Computed values

Ba6Mg19In4 in P1 by DFT (r2SCAN) → atomic volume 29.4 Å^3/atom
HfTi2O6 in C2/m by r²SCAN+rVV10 → atomic volume 12.7 Å^3/atom
ZrMo2N4 in Pnnm by DFT (r2SCAN) → atomic volume 11.4 Å^3/atom
ordered Ga0.5Al1.5O3 in Cm by hybrid DFT (HSE06) → atomic volume 9.6 Å^3/atom
Ra3Ge2Si2Se in I4cm by r²SCAN+rVV10 → atomic volume 33.0 Å^3/atom
Hf8Ni30Sn2C in P4/mmm, no spin by DFT (r2SCAN) → atomic volume 12.5 Å^3/atom
Mg7Fe2O9 in C2/m by r²SCAN+U → atomic volume 9.5 Å^3/atom
Ba2HfRuSiO3 in P4/nmm by DFT (r2SCAN) → atomic volume 18.0 Å^3/atom
CuMgTe2Se2O10 in P-1 by r²SCAN+U+rVV10 → atomic volume 13.4 Å^3/atom
Co2Si3P in Pn-3m by DFT (r2SCAN) → atomic volume 12.4 Å^3/atom
HgZn3P8 in Pc by DFT (r2SCAN) → atomic volume 20.4 Å^3/atom
iron monoboride in R-3m by DFT (r2SCAN) → atomic volume 8.9 Å^3/atom [expt.: FeB (Pnma): volume 8.23 Å³/atom (300 K, diffraction)]